Simulation summary

Within GGA-PBEsol, a selenium-on-phosphorus substitution in Mg2PBr (Cm) (doped with 25% selenium, biaxially strained by -3% in the ordered crystal's own (11-20) plane) is found to have a calculated maximum gap around the Fermi energy of 0.382 eV and a calculated energy gap between occupied and unoccupied states of 0.000 eV. AlBN2 (Pmc2_1) was studied in GGA-PBEsol, where its calculated maximum gap around the Fermi energy equals 3.929 eV and its calculated energy gap between occupied and unoccupied states equals 3.929 eV. Within HSE06@PBE, neutral barium on the zirconium site in BaZrO3 (barium zirconate) (Cmmm) (+0.8% biaxial strain in the (110) plane, 30-atom supercell) is found to have a calculated maximum gap around the Fermi energy of 5.175 eV and a calculated energy gap between occupied and unoccupied states of 5.175 eV. When undoped BaZrO3 (cubic perovskite, Pm-3m) is measured, the band gap is 4.74 eV (UV-visible transmittance). Within HSE06@PBE, a neutral tin vacancy in Cs2SnCl6 (cesium hexachlorostannate) (Fm-3m) (36-atom supercell) (remark: doubtful) is found to have a calculated maximum gap around the Fermi energy of 2.258 eV. In the lab, undoped Cs2SnCl6 (vacancy-ordered double perovskite, Fm-3m) shows a band gap of 3.9 eV. A phosphorus-on-oxygen substitution in Ge2N2O (Cm) (1/6 substitution) was studied in HSE06@PBE (remark: doubtful), where its calculated maximum gap around the Fermi energy equals 2.083 eV. A neutral sodium vacancy (site 2 of 6) in Na6SnWO8 (P2) (32-atom supercell) was studied in DFT-LDA, where its calculated maximum gap around the Fermi energy equals 2.786 eV and its calculated energy gap between occupied and unoccupied states equals 0.000 eV. Within mBJ, RbAu3Se2 (P-3m1) is found to have a calculated maximum gap around the Fermi energy of 1.890 eV and a calculated energy gap between occupied and unoccupied states of 1.890 eV. A neutral arsenic vacancy (site 2 of 5) in ordered AlP0.375As0.625 (Pm) (32-atom supercell) was studied in HSE (remark: doubtful: a missing or small moment may come from starting with too little spin, or none), where its calculated maximum gap around the Fermi energy equals 0.979 eV, its total spin moment m_s of the cell equals 0.000 μ_B and its maximum atom-resolved spin moment equals 0.000 μ_B. A magnesium-on-aluminum substitution in 2H-aluminum phosphide (1/18 substitution) was studied in GGA-PBEsol, where its calculated maximum gap around the Fermi energy equals 1.825 eV and its calculated energy gap between occupied and unoccupied states equals 0.000 eV. Experiment gives undoped AlP (zincblende, F-43m) a band gap of 2.45 eV (298 K, indirect). ordered W0.25Mo0.75S2 (Imm2) was studied in rev-vdW-DF2, where its calculated maximum gap around the Fermi energy equals 0.864 eV and its calculated energy gap between occupied and unoccupied states equals 0.864 eV. A manganese-on-magnesium substitution (next to 2 Se and 2 Te) in Mg3SeTe2 (I-4m2) (doped with 16.7% manganese) was studied in HSE, where its calculated maximum gap around the Fermi energy equals 2.718 eV, its calculated energy gap between occupied and unoccupied states equals 2.718 eV, its total spin moment m_s of the cell equals 5 μ_B and its maximum atom-resolved spin moment equals 4.498 μ_B. A neutral selenium vacancy (site 2 of 6) in HgZn5Se6 (Pm) (24-atom supercell) was studied in HSE06@PBE, where its calculated maximum gap around the Fermi energy equals 1.547 eV and its calculated energy gap between occupied and unoccupied states equals 1.547 eV. A neutral N vacancy (next to 3 Sc and 3 Y) in Y2Sc3N5 (C2/m) (30-atom cell) was studied in GGA-PBE, where its calculated maximum gap around the Fermi energy equals 0.389 eV and its calculated energy gap between occupied and unoccupied states equals 0.000 eV. A neutral silicon vacancy in ordered Ge1.5Si1.5N4 (R3) (28-atom supercell) was studied in DFT-LDA, where its calculated maximum gap around the Fermi energy equals 2.067 eV and its calculated energy gap between occupied and unoccupied states equals 0.000 eV. Within PBE+D3(BJ), neutral sulfur on the platinum site in HfPtS2Se2 (Pm) (24-atom supercell) is found to have a calculated maximum gap around the Fermi energy of 0.542 eV and a calculated energy gap between occupied and unoccupied states of 0.542 eV. AlInGaPSb2 (P2_1) was studied in HSE06@PBE, where its calculated maximum gap around the Fermi energy equals 0.801 eV and its calculated energy gap between occupied and unoccupied states equals 0.801 eV. Within r²SCAN, a neutral oxygen vacancy (site 4 of 4) in Mg5ZnO6 (P-6m2) (36-atom supercell) is found to have a calculated maximum gap around the Fermi energy of 2.775 eV and a calculated energy gap between occupied and unoccupied states of 2.775 eV. Within GGA-PBE, a neutral phosphorus vacancy (next to 1 Ga and 3 In) in CuPt-ordered In0.5Ga0.5P (28-atom supercell) is found to have a calculated maximum gap around the Fermi energy of 1.320 eV and a calculated energy gap between occupied and unoccupied states of 0.000 eV. Experiment gives undoped In0.5Ga0.5P (R3m) a band gap of 1.8 eV (spontaneously ordered sample, approximate value). Within HSE06@PBE, HfGe2SiO8 (Cmmm) is found to have a calculated maximum gap around the Fermi energy of 4.162 eV and a calculated energy gap between occupied and unoccupied states of 4.162 eV. La2PbSnO6 (R-3) was studied in PBE0@PBE, where its calculated maximum gap around the Fermi energy equals 4.468 eV and its calculated energy gap between occupied and unoccupied states equals 4.468 eV. Neutral interstitial fluorine in rutile titanium dioxide (P4_2/mnm) (24-atom supercell) was studied in B3LYP (remark: doubtful: a missing or small moment may come from starting with too little spin, or none), where its calculated maximum gap around the Fermi energy equals 1.675 eV, its calculated energy gap between occupied and unoccupied states equals 0.000 eV, its total spin moment m_s of the cell equals 0.000 μ_B and its maximum atom-resolved spin moment equals 0.000 μ_B. When undoped TiO2 (rutile, P42/mnm) is measured, the band gap is 3.1 eV (nominal reported gap). Within DFT-LDA, an arsenic-on-phosphorus substitution (site 6 of 8) in GaAl2BP4 (Pm) (1/16 substitution) is found to have a calculated maximum gap around the Fermi energy of 0.736 eV and a calculated energy gap between occupied and unoccupied states of 0.736 eV. Sc2AlN3 (P-3m1) was studied in r²SCAN+rVV10, where its calculated maximum gap around the Fermi energy equals 0.739 eV and its calculated energy gap between occupied and unoccupied states equals 0.739 eV. Within HSE06@PBE, a tungsten-on-niobium substitution in YNbO4 (yttrium niobate) (P2/c) (1/4 substitution) is found to have a calculated maximum gap around the Fermi energy of 3.584 eV, a calculated energy gap between occupied and unoccupied states of 1.286 eV, a total spin moment m_s of the cell of 1 μ_B and a maximum atom-resolved spin moment of 0.614 μ_B. In experiments on undoped YNbO4 (C2/c), the band gap is 4.1 eV. A neutral oxygen vacancy (site 4 of 4) in HfSn3O8 (Pmmm) (24-atom supercell) was studied in HSE, where its calculated maximum gap around the Fermi energy equals 1.501 eV and its calculated energy gap between occupied and unoccupied states equals 1.501 eV. A nitrogen-on-oxygen substitution in wurtzite zinc oxide (P6_3mc) (doped with 12.5% nitrogen) was studied in GGA-PBEsol (remark: doubtful: the moment doesn't fit the electron count, so bands are partly filled on this k-mesh), where its calculated maximum gap around the Fermi energy equals 0.534 eV and its calculated energy gap between occupied and unoccupied states equals 0.000 eV. Experimentally, undoped ZnO (wurtzite, P63mc) has a band gap of 3.2 eV. A neutral magnesium vacancy (site 4 of 4) in ordered Mg0.75Cd0.125Zn0.125O (P2/m) (32-atom supercell) was studied in r²SCAN, where its calculated maximum gap around the Fermi energy equals 3.216 eV and its calculated energy gap between occupied and unoccupied states equals 0.000 eV. Within HSE06@PBE, proustite silver thioarsenite is found to have a calculated maximum gap around the Fermi energy of 1.661 eV and a calculated energy gap between occupied and unoccupied states of 1.661 eV. Experiment gives Ag3AsS3 (R3c) a band gap of 1.85 eV (proustite, powder, diffuse reflectance spectroscopy). Within GGA-PBEsol, a fluorine-on-oxygen substitution (site 1 of 4) in ordered Sn0.5Si0.5O2 (P2_1) (doped with 6.25% fluorine) is found to have a calculated maximum gap around the Fermi energy of 2.303 eV and a calculated energy gap between occupied and unoccupied states of 0.000 eV. Within DFT-LDA, SrTiO3 (strontium titanate) (R3m) is found to have a calculated maximum gap around the Fermi energy of 1.876 eV and a calculated energy gap between occupied and unoccupied states of 1.876 eV. Experiment gives SrTiO3 (perovskite, Pm-3m) a band gap of 3.25 eV (ellipsometry). Within GGA-PBE, neutral tin on the silicon site (site 2 of 2) in ordered Sn1.5Ge0.5SiN4 (Pm) (28-atom supercell) is found to have a calculated maximum gap around the Fermi energy of 1.282 eV and a calculated energy gap between occupied and unoccupied states of 1.282 eV. Within HSE, ScIn3AlN5 (R3m) is found to have a calculated maximum gap around the Fermi energy of 1.475 eV and a calculated energy gap between occupied and unoccupied states of 1.475 eV.